Simulation summary

| compound | space group | system | theory | remark | result | experimental value |
|---|---|---|---|---|---|---|
| beta-strontium cyanamide | R-3m | (11-20) surface, 7.9 Å thick film | SG4 | - | electron affinity 1.32 eV | - |
| gadolinium(III) telluride (Gd2Te3) | Pnma | (100) surface, 17.9 Å thick film | HISS | - | electron affinity 4.87 eV | - |
| GaAlSSe2 | Cc | - | rMS-RPBEl | doubtful: it includes the strain energy of another functional's geometry | formation enthalpy -0.72 eV atom⁻¹ | - |
| Li2HfTeO6 | R3 | neutral V_Hf center, 70-atom supercell, elemental reference states | r²SCAN+D3(BJ) | - | formation energy 18.23 eV | - |
| Zr2TiGeO8 | I-4 | Al_Ge center, substitution level 1/4 | PET-OMat-S (machine-learned potential) | - | ΔE_sub -2.01 eV | - |
| ordered In0.5Al0.5Cl3 | - | S_Cl center in a sheet, substitution level 1/24 | r²SCAN+D3(BJ)-ATM | - | total spin moment per cell 1 μ_B; maximum spin magnetic moment on a single atom 0.669 μ_B | - |
| CaMg8Al4 | C2/m | neutral Ca_i center, 26-atom supercell, elemental reference states | MS-B86bl | doubtful: it includes the strain energy of another functional's geometry | formation energy 2.44 eV | - |
| bismuth(III) telluride (Bi2Te3) | Cm | - | optB86b-vdW | - | cell volume per atom 35.1 A^3/atom | Bi2Te3 (R-3m): volume = 33.95 Å³/atom (diffraction) |
| TaNb4Ti2C7 | R-3m | N_C center (next to 6 Ti), with 14.3% nitrogen | DFT-PBEsol | - | density of states within about 0.4 eV of the Fermi energy 0.347 states/eV per atom | - |
| SmAg2Si2 | Fmmm | - | DFT-HSE06 | - | density of states within about 0.4 eV of the Fermi energy 0.454 states/eV per atom; maximum spin magnetic moment on a single atom 5.675 μ_B | - |
| YTlSeTe | P-6m2 | (11-20) surface, 6.3 Å film | DFT-r2SCAN | - | electron affinity 3.03 eV | - |
| tetracalcium trialuminate (Ca4Al6O13) | I-43m | H_O center (3-fold site), substitution level 1/26 | DFT-PBEsol | doubtful | total spin moment per cell 0.407 μ_B; maximum spin magnetic moment on a single atom 0.004 μ_B | - |
| Au3SbBi2 | - | (100) film, about 14 Å thick ({11-20} on the underlying hexagonal axes), with Pb for the outermost Bi | DFT-PBEsol | - | density of states within about 0.2 eV of the Fermi energy 0.436 states/eV per atom | - |
| PtAlO4 | I4_1md | S_O center (next to 2 Al and 1 Pt), substitution level 1/16 | AM05 | - | density of states within about 0.4 eV of the Fermi energy 0.431 states/eV per atom | - |
| In3Al2P3Sb2 | R3m | (11-20) surface, 4.2 Å film | DFT-r2SCAN | - | surface energy σ 0.47 J m⁻² | - |
| cubic STO | - | Ba_Sr center, substitution level 1/8 | DFT-PBEsol | - | ΔE_sub 0.17 eV | - |
| Rb2TeSe2 | Cmc2_1 | - | DFT-r2SCAN | - | cell volume per atom 35.9 A^3/atom | - |
| Ca2Au4AgGa3 | P-4m2 | neutral Ga vacancy (8-fold site), 30-atom cell | DFT-r2SCAN | - | mean outward displacement of first-shell atoms from the defect site 0.054 Å; maximum displacement of a host atom from its unrelaxed position 0.201 Å | - |
| ScTiIr | P-62m | - | DFT-r2SCAN | - | density of states within about 0.2 eV of the Fermi energy 1.124 states/eV per atom | - |
| Sr3CaRh8 | Cm | neutral Sr vacancy (next to 3 Ca, 12 Rh and 1 Sr), 36-atom cell | DFT-HSE06 | doubtful: the average over energy may be far from the value at the Fermi level itself, and can even change the other way | density of states within about 0.4 eV of the Fermi energy 0.564 states/eV per atom | - |
| TaSn3SSe7 | Pm | sheet, 1 layer | optB88-vdW | - | cleavage energy Ecl 0.35 J m⁻² | - |
| Cs2Tl3Cl5 | C2/m | (100) surface, 20.0 Å film | OFR2 | doubtful: it includes the strain energy of another functional's geometry | surface energy σ 0.21 J m⁻² | - |
| YCo2Ge2 | P4/nmm | (100) surface, 8.0 Å thick film | DFT-HSE06 | - | computed energy gap 0.00 eV | - |
| Ca4HfNb3N8 | R-3m | - | PET-OMat-S (machine-learned potential) | - | formation enthalpy -1.30 eV atom⁻¹ | - |
| MgInBi | Pnma | - | DFT-r2SCAN | doubtful | density of states within about 0.4 eV of the Fermi energy 0.212 states/eV per atom | - |
| B2S2O9 | C2 | two-dimensional (2D) nanosheet, 2 monolayers | DFT (LDA) | - | electron affinity 1.61 eV | - |
| TaWSi | Pnma | Mo substituting for Ta, 1 in 8 | DFT-HSE06 | doubtful: the cell isn't fully relaxed | ΔE_sub 0.93 eV | - |
| Sc4InC2S | P-6m2 | Zn_In center, substitution level 1/4 | DFT-r2SCAN | - | ΔE_sub 1.13 eV | - |
| Ni3Au3InSn5 | P3m1 | neutral Au_Ni center (site 2 of 3), 36-atom supercell, elemental reference states | DFT-r2SCAN | - | formation energy 0.52 eV | - |
| CrB-type YSi | Cmcm | Pt substituting for Y, 12.5% Pt | DFT-r2SCAN | - | cell length a 4.295 Å; b 10.44 Å; lattice parameter c 3.821 Å; average distance from the dopant site to its 7 nearest neighbors 2.876 Å; relative change in volume per atom -1.573 % | - |
| BaAg2In2 | Cmme | Cs_Ba center, substitution level 1/6 | DFT-r2SCAN | - | ΔE_sub 1.81 eV | - |
| imiterite (Ag2HgS2) | - | (010) surface, 3.9 Å thick film | DFT-r2SCAN | - | electron affinity 3.93 eV | - |